Computed values

cubic CaPt3 in Pm-3m by r²SCAN → elastic shear modulus 63 GPa, Young's modulus E 168 GPa
rhombohedral BeCu18O in R3m by r²SCAN → magnetization M 0.00 μB per atom
tetragonal AgAlGaLiS4 in I-4 by HSE06 → magnetization M 0.00 μB per atom
orthorhombic tantalum oxyphosphate in Pnma by r²SCAN → mass per unit volume 5.45 g/cm^3, energy above the convex hull of competing phases 16 meV per atom, atomisation energy per atom 6.45 eV atom⁻¹
trigonal AlGaMo in P3212, (0001) facet by r²SCAN (remark: on (0001), next to Al and Mo) → final-state energy for H2 dissociation onto adjacent sites (r2SCAN) -0.70 eV
rhombohedral Ba3O9Ru2 in R-3c by r²SCAN → E_form -2.04 eV atom⁻¹
Sr8MgAl3Nb4O24 in Pm-3m, neutral O vacancy, O-rich by r²SCAN → defect formation energy 0.19 eV
monoclinic copper germanate in C2/m by r2SCAN+U+rVV10 → V/N 12.3 A^3/atom [experimental value: CuGeO3 (Pmma): volume 11.98 Å³/atom (diffraction)]
trigonal Ga3MnRu2 in P-3m1 by r²SCAN → E_form -0.34 eV atom⁻¹
monoclinic Al23GdO48Si6 in Pm, (20-1) facet by r²SCAN → E_surf 1.09 J m⁻²
monoclinic Bi4O12SrZn in P21/m by r2SCAN+rVV10 → mass per unit volume 7.32 g/cm^3, energy above the convex hull of competing phases 93 meV per atom, atomisation energy per atom 3.95 eV atom⁻¹
Pb8Tb18RuI18 in P-3m1 by r2SCAN+rVV10 (remark: 4f moments left out; the magnetic order is undecided) → magnetization M 0.02 μB per atom